First-principles data

HSE run on Ba5Bi2O2 (P4/mmm), As-for-Bi substitution (As(Bi)) (12-fold site), substituted fraction x = 1/8 finished: calculated largest energy gap near the Fermi level = 0.809 eV, calculated E_gap (HOMO-LUMO) = 0.809 eV
DD-r²SCANH run on pyrite-type SnO2 finished: calculated largest energy gap near the Fermi level = 3.033 eV, calculated E_gap (HOMO-LUMO) = 3.033 eV; vs measured: SnO2 (rutile, P42/mnm): band gap = 3.7 eV (0 K)
r²SCAN run on TlHSnF6 (P1), Sb-for-Sn substitution (Sb(Sn)), substituted fraction x = 1/4 finished: calculated largest energy gap near the Fermi level = 2.329 eV, calculated E_gap (HOMO-LUMO) = 1.094 eV
DD-r²SCANH run on ε-GaSe finished: calculated largest energy gap near the Fermi level = 2.213 eV, calculated E_gap (HOMO-LUMO) = 2.213 eV; vs measured: band gap = 2.0 eV (300 K)